compound  space group  case  functional  remark  result  measured
GeO2 (germanium dioxide)  P43212, #96  (100) surface plane, film thickness 10.0 Å  DFT-r2SCAN  -  calculated band gap 3.7 eV  bulk GeO2 (rutile, P42/mnm): band gap 4.68 eV (10 K, optical absorption)
Al5CuMoW  P4/mmm, #123  neutral Cu vacancy (VCu), 32-atom supercell  DFT-PBE  -  electronic density of states near the Fermi level (within about 0.4 eV) 0.201 states/eV per atom  -
Zn2Hg3SeTe4 (010)  Cm, #8  film thickness 6.7 Å  PET-OMat-S+D3(BJ) (machine-learned potential)  -  surface energy γ 0.3 J m⁻²  -
InCl (indium(I) chloride)  Cmcm, #63  (001) surface plane, film thickness 9.0 Å  DFT-r2SCAN  -  calculated lowest direct bandgap 2.298 eV  -
ilmenite-type lithium niobate  -  Pb atom occupying a Li lattice site (PbLi), 1/8 substitution  PET-OMat-S (machine-learned potential)  -  ΔE_sub 2.9 eV  -
Nb3TaAs3P  P1, #1  -  DFT-PBE  -  Ta–neighbour distance averaged over the 6 closest atoms 2.611 angstrom  -
CsCl-type ruthenium monosilicide  -  -  DFT (LDA)  doubtful  electronic density of states near the Fermi level (within about 0.2 eV) 0.135 states/eV per atom  -
ordered Ga0.75Al0.25As (11-20)  P3m1, #156  film thickness 10.1 Å  CHGNet 0.3.0+D3(BJ) (machine-learned potential)  -  surface energy γ 0.5 J m⁻²  -